Calculations on ordered In0.75Al0.25N in Cm, No. 8 with DFT-r2SCAN yield a volume of 14.2 Å³ per atom.

Calculations on a random substitutional alloy of Fe0.5Zn0.5Ta2O6 in P4_2/mnm, No. 136 with r²SCAN+U yield a volume of 11.6 Å³ per atom.

With r²SCAN+rVV10, we obtain for Ge4As2Te7 in R-3m, No. 166 a volume of 27.1 Å³ per atom.

Calculations on RuY6O12 in R-3, No. 148 with DFT-r2SCAN yield a volume of 13.4 Å³ per atom.

Calculations on Fr4ReN3 in C2/c with r²SCAN+rVV10 yield a volume of 30.5 Å³ per atom.

Calculations on a random substitutional alloy of ZnTeSe (62.2% Se) in F-43m, No. 216 with r²SCAN+rVV10 yield a volume of 24.5 Å³ per atom.

With DFT-r2SCAN, we obtain for ordered CuGa0.5Al1.5 in P-4m2, No. 115 a volume of 15.7 Å³ per atom.

With r²SCAN+rVV10, we obtain for ZrTe in P4/nmm a volume of 25.3 Å³ per atom. Experiment gives ZrTe (P-6m2) a volume of 23.63 Å³/atom (diffraction).

Calculations on a random substitutional alloy of Ti0.938V0.062O2 in Pbca, No. 61 with DFT-r2SCAN yield a volume of 10.7 Å³ per atom.

With DFT-r2SCAN, we obtain for a random substitutional alloy of Fe1.25V3.75SiB2 in I4/mcm, No. 140 a volume of 10.8 Å³ per atom.

With r²SCAN+U, we obtain for a random substitutional alloy of YTi0.375V0.625O3 in Pnma, No. 62 a volume of 11.4 Å³ per atom.

With r²SCAN+rVV10, we obtain for PbCs2I3Br in I4mm, No. 107 a volume of 51.5 Å³ per atom.

Calculations on a random alloy of Cu1.083Ag1.917PSe4 in Pmn21 with DFT-r2SCAN yield a volume of 22.9 Å³ per atom.

With DFT-r2SCAN, we obtain for Sc6S5 in C2/m, No. 12 a volume of 18.7 Å³ per atom.

With DFT-r2SCAN, we obtain for VTa3O8 in Cm, No. 8 a volume of 13.1 Å³ per atom.

Calculations on a random substitutional alloy of Bi2S0.75Se2.25 in Pnma, No. 62 with r²SCAN+rVV10 yield a volume of 27.7 Å³ per atom.